Calculated properties

Crystal & Symmetry & Case & Method & Result & lab value \\
\hline
scheelite-type CaMoO$_4$ & I4$_1$/a & - & HSE03 & computed widest gap near the Fermi level 4.800 eV; computed gap between filled and empty levels 4.800 eV & band gap = 3.79 eV (tetragonal scheelite, powder, UV-vis diffuse reflectance) \\
MgCdZnSe$_3$ & Cm & neutral $\mathrm{V_{Mg}}$ center, 36 atoms/cell & DSH & computed widest gap near the Fermi level 1.942 eV; net spin moment of the cell 2 μB; largest spin moment on one atom 0.384 μB & - \\
chalcopyrite ZnSiP$_2$ & I$\bar{4}$2d & $\mathrm{Na_{Zn}}$ center, 1 out of 8 & DD-r2SCANH & computed widest gap near the Fermi level 1.313 eV; computed gap between filled and empty levels 0.000 eV; net spin moment of the cell 1 μB; largest spin moment on one atom 0.110 μB & undoped ZnSiP2 (I-42d): band gap = 2.07 eV (experimental pseudodirect gap quoted from Landolt-Börnstein) \\
Cs$_3$SO$_4$F & P$\bar{4}$3m & neutral $\mathrm{H_{i}}$ center, 36 atoms/cell & HSE06 & computed widest gap near the Fermi level 4.632 eV; computed gap between filled and empty levels 4.632 eV; net spin moment of the cell 1 μB & - \\
wurtzite-derived MgGeN$_2$ & - & $\mathrm{Bi_{Mg}}$ center, doped with 25% bismuth & HSE06 & computed widest gap near the Fermi level 1.632 eV; computed gap between filled and empty levels 0.000 eV & MgGeN2 (Pna21): band gap = 4.28 eV (film, optical transmittance) \\
ordered Sc$_{0.125}$In$_{0.875}$N & C2/m & neutral $\mathrm{Sc_{In}}$ center (site 3 of 4), 32 atoms/cell & PBEsol & computed widest gap near the Fermi level 0.426 eV; computed gap between filled and empty levels 0.426 eV & - \\
Cu$_2$ZnSnS$_4$ & I$\bar{4}$ & $\mathrm{Si_{Sn}}$ center, doped with 20% silicon & LDA & computed widest gap near the Fermi level 0.358 eV; computed gap between filled and empty levels 0.358 eV & - \\
clinopyroxene MgGeO$_3$ & - & $\mathrm{Ga_{Mg}}$ center (site 1 of 2), 1 out of 8 & HSE06 & computed widest gap near the Fermi level 4.032 eV; computed gap between filled and empty levels 0.000 eV & undoped MgGeO3 (Pbca): optical gap = 5.68 eV (polycrystal, 295 K, diffuse reflectance) \\